Within DFT (PBEsol), LaAlP2O6 in R-3m (at 15 GPa) is found to have a volume per atom of 10 Å^3/atom.
Within DFT (PBEsol), GaB2P2Sb in P3m1 is found to have a formation energy of 0.0 eV/atom.
Within PBEsol+DMFT, MnCoBi3 in Cmmm is found to have a maximum PM-phase persistent d-shell moment of 3.751 μ_B and a largest instantaneous d-electron local moment of 3.857 μ_B.
Within rigid-ion Morse (force field), Ba2TiGeO6 in P4/mmm (remark: without LO-TO splitting) is found to have a maximum zone-center phonon frequency (no LO-TO splitting) of 683 cm^-1.
cubic perovskite KNbO3 (at 12 GPa) was studied in LAK, where its me* equals 0.42 m₀.
HfPtSe4 in C2/m was studied in HSE06+D3(BJ), where its computed bandgap equals 0.5 eV.
Within DFT (r2SCAN), YMnCuSb2 in I-4m2 (remark: not the ground state) is found to have a net magnetization of 0.8 μB per atom.
CTe2 in Pa-3 was studied in MGGAC (remark: doubtful: the result may have an error that comes from the set-up or the analysis), where its me* equals 1.93 m₀.
Within LAK, LuMn2Sn2 in I4/mmm (remark: not the ground state) is found to have a net magnetization of 1.6 μB per atom.
ZnInAlSeTe3 in P1 was studied in hybrid DFT (HSE06), where its computed Eg^dir equals 1.982 eV.
Ta11Cr in Cmmm (+0.8% biaxial strain in the (001) plane) was studied in DFT (PBEsol), where its computed bandgap equals 0.0 eV.
CaIrO3-type MgSiO3 was studied in hybrid DFT (HSE06), where its photon energy at which the absorption coefficient reaches 10 μm⁻¹ equals 8.434 eV, its reflectivity at 589 nm equals 6.846 %, its real refractive index (589 nm) equals 1.709, its imaginary part of the refractive index at 589 nm equals 0.000, its real refractive index (193 nm) equals 1.845 and its imaginary part of the refractive index at 193 nm equals 0.000. When MgSiO3 (enstatite (orthorhombic)) is measured, the refractive index is 1.65 (at 589 nm, single value).
V2Ir in I4/mmm was studied in DFT-LDA, where its bulk elastic modulus equals 283 GPa.
Cd7Al3 in C2/m was studied in DFT (r2SCAN), where its average distance from the Cd site to its 12 nearest neighbors equals 3.076 Å.
Within DFT (r2SCAN), anatase TiO2 in I41/amd (+1.12% shear strain between [001] and [100]) is found to have a me* of 0.63 m₀. When unstrained TiO2 (anatase, I41/amd) is measured, the electron mass is 1 m_e (smallest effective mass, slightly oxygen-deficient).
Within DSH, Al4Te3O3 in Cm is found to have a computed Eg^dir of 3.001 eV.
CdSe in P63/mmc (started as NiAs type) was studied in HSE06+D3(BJ), where its formation energy equals -0.6 eV/atom. Measurements on CdSe (P63mc) find a formation enthalpy of -0.741 eV/atom (298 K, experimental value quoted from handbooks).
Within rVV10, C2N4O4Te3 in C2/c (at 6 GPa) (remark: doubtful: the cell isn't fully relaxed) is found to have a DOS within ~0.4 eV of EF of 0.183 states/eV per atom.
Within DFT (r2SCAN), ZrPdCuIn in F-43m is found to have a formation energy of -0.5 eV/atom.
Pb3Ti2SnO9 in Cm (-1.5% uniaxial strain along [001]) was studied in DFT (r2SCAN) (remark: doubtful), where its me* equals 1.44 m₀.
Within GFN1-xTB (tight binding), ordered Si0.5Ge0.5 in P-4m2 is found to have a volume per atom of 23 Å^3/atom.
SrVAsO6 in P312 (on the lattice of BaVAsO6) was studied in LC-ωPBE, where its computed bandgap equals 8.5 eV.
Within LAK, InB3N2As2 in Pmm2 (remark: doubtful: it includes the strain energy of another functional's geometry) is found to have a formation energy of 0.3 eV/atom.
Within v2-sregTM, In2Hf2O7 in C2/m (on the lattice of Ga2Hf2O7) is found to have a computed Eg^dir of 1.867 eV.